ordered InTe₀.₅Se₀.₂₅S₀.₂₅ (P3m1) by PBE+D3(BJ) → ΔH_f -0.4 eV atom⁻¹
Be₁₂Pt (I4/mmm), ε_[001] = +1.5%, uniaxial by DFT (r2SCAN) → density of states N(E) averaged over approximately E_F ± 0.4 eV 0.142 states/eV per atom, strain energy per atom 1.913 meV/atom, longitudinal stress in uniaxial tension (+) or compression (−) 4.642 GPa
hexagonal FeGe, nonmagnetic calculation by DFT (PBEsol) → volume 14 Å^3/atom; vs lab value: FeGe (P213): volume = 12.89 Å³/atom (diffraction)
half-Heusler FeSbTa, -1% biaxial strain parallel to (001) by DFT-LDA → direction-averaged hole mass m_h (harmonic mean) 0.924 mₑ
In₂MnSnTe₄ (I4̄2m) by LAK (remark: doubtful: it includes the strain energy of another functional's geometry) → ΔH_f -0.2 eV atom⁻¹
Cu2O (Pn-3m), +1.2% biaxial strain in the (110) plane by DFT (r2SCAN) (remark: without LO-TO splitting) → maximum zone-center phonon frequency (no LO-TO splitting) 653 1/cm; vs lab value: unstrained Cu2O (cuprite, Pn-3m): highest zone-centre phonon = 605 cm⁻¹ (single crystal, infrared reflectance with Kramers-Kronig transformation)
Si₄TaTi₂Zr (Cmmm), (001) in-plane biaxial strain of -2.25%, no out-of-plane cell relaxation by optB88-vdW → density of states N(E) averaged over approximately E_F ± 0.2 eV 0.536 states/eV per atom
C₃GeSnV₃ (P3m1) by rVV10 → D_calc 5.193 g cm⁻³, mean nearest-neighbour (NN) spacing 2.083 Å, a-axis length 3.210 Å, cell length c 13.62 Å, V-site bond distance averaged over the first neighbor shell 1.953 Å